* monoclinic SbS2 in #12: DFT-PBEsol (remark: doubtful: it includes the strain energy of another functional's geometry) formation energy from the elements -0.24 eV per atom
* trigonal NaSrInF6 in #149, P = 7.5 GPa: DFT-r2SCAN volume per atom 14.1 Å3/atom
* rhombohedral Mn3Fe5 in #155: MEAM (force field) volume per atom 12.2 Å3/atom
* chalcopyrite AgInSe2 in I-42d, -1.5% uniaxial strain along [110]: GAM (remark: without LO-TO splitting) highest optical phonon frequency at Γ 178 1/cm [lab value: unstrained AgInSe2 (I-42d): highest zone-centre phonon = 219 cm⁻¹ (single crystal, polarised far-infrared reflectivity at room temperature)]
* rhombohedral CdHgMg5S7 in #160: DFT-PBEsol elastic-constant Debye temperature T_D 267.7 K
* orthorhombic AlNbO4 in #65: MACE-MPA-0 (machine-learned potential) G_H 99.06 GPa, Young's modulus (Voigt–Reuss–Hill average) 254.7 GPa, Poisson's ratio (Voigt–Reuss–Hill average) 0.285, longitudinal wave velocity of the polycrystalline aggregate 8.326 km/s, speed of sound (shear waves, polycrystal) 4.563 km/s, elastic-constant Debye temperature T_D 687.4 K
* rhombohedral AgTaCl6 in #148, P = 0.5 GPa: HISS (remark: without LO-TO splitting) highest optical phonon frequency at Γ 395 1/cm
* tetragonal Cs2AuCdI in #129: DFT-r2SCAN volume per atom 46.7 Å3/atom
* Mo2GaC MAX phase in P63/mmc: DFT-HSE06 (remark: doubtful: it includes the strain energy of another functional's geometry) relative energy vs. the R3m polymorph 1.21 meV per atom
* hexagonal ZrAgIn in #194: DFT-HSE06 theoretical energy gap 0.00 eV
* tetragonal Fr2ZnF5 in #123, -2% [110] uniaxial strain: r²SCAN+SOC (remark: doubtful: the average over energy may be far from the value at the Fermi level itself, and can even change the other way) electronic density of states near the Fermi level (within about 0.2 eV) 0.888 states/eV per atom
* 2H-Ge: vdW-DF3-opt2 (remark: without LO-TO splitting) highest optical phonon frequency at Γ 287 1/cm [lab value: highest zone-centre phonon = 299 cm⁻¹ (4-layer polytype, powder, Raman)]
* Y2ZrN3 in P-3m1, at 12 GPa: MS-B86bl volume per atom 12.9 Å3/atom
* rhombohedral Cu2TeCl6 in #148: r²SCAN+D4 (remark: doubtful) harmonic mean of the directional hole effective masses 3.793 m_e
* AgCuCdSiSe4 in I-4: PET-OMat-S (machine-learned potential) second-order elastic constant C44 25.95 GPa, Poisson's ratio (Voigt–Reuss–Hill average) 0.337, longitudinal wave velocity of the polycrystalline aggregate 3.906 km/s, speed of sound (shear waves, polycrystal) 1.936 km/s, elastic-constant Debye temperature T_D 222.2 K
* Sr2SH2 in I4/mmm: DFT-PBEsol effective mass of electrons 0.45 m_e
* tetragonal Y3PdAg2 in #123, at the lattice parameters of Y3PdZn2: DFT-r2SCAN lowest zone-center optical phonon frequency (negative if imaginary) 60.51 1/cm
* double perovskite Ba2LuBiO6: SevenNet-l3i5+D3(BJ) (machine-learned potential) formation energy from the elements -2.57 eV per atom
* tetragonal ordered Zr0.25Ti0.75TaSi in #107: r²SCAN-L electronic density of states near the Fermi level (within about 0.4 eV) 0.553 states/eV per atom, E_mix (ref. ZrTaSi and TiTaSi, both P4/nmm) 13.69 meV per atom
* L10 VPt, -1% (001) biaxial strain: HSE12s+SOC theoretical energy gap 0.00 eV
* orthorhombic BaN6 in #70, at the lattice parameters of CaN6: GLLB-SC theoretical direct band gap 6.213 eV
* tetragonal Ir8PdPt in #83: DFT-HSE06 volume per atom 14.1 Å3/atom
* rhombohedral KRhSe2 in #160: TASK effective mass of electrons 0.48 m_e
* Sc2InAlN4 in P4mm: TPSSh theoretical direct band gap 1.146 eV
* MgYZn2Pb in I-4m2: AM05 volume per atom 21.2 Å3/atom
* cubic PtSb2 in #225: DFT-PBEsol (remark: doubtful) Fermi-surface average of v_F 6.660 10⁵ m/s
* AgAl3As2Te2 in P-4m2: SCAN+rVV10 effective mass of electrons 0.38 m_e
* ZrTi2SSe5 in P3m1: r²SCAN+rVV10 (remark: without LO-TO splitting) highest optical phonon frequency at Γ 342 1/cm
* gamma-Si3N4, +0.8% [001] uniaxial strain: MS0 volume per atom 8.3 Å3/atom [lab value: unstrained Si3N4 (P63/m): volume = 10.39 Å³/atom (150 K, diffraction)]
* tetragonal CaMg2Au2 in #139: MACE-MPA-0 (machine-learned potential) (remark: without LO-TO splitting) highest optical phonon frequency at Γ 273 1/cm
* SiGe in R3m: PET-OMAD-S (machine-learned potential) volume per atom 21.2 Å3/atom
* rhombohedral ordered Mg0.75Hg0.25Se0.5Te0.5 in #160: TM harmonic mean of the directional hole effective masses 0.248 m_e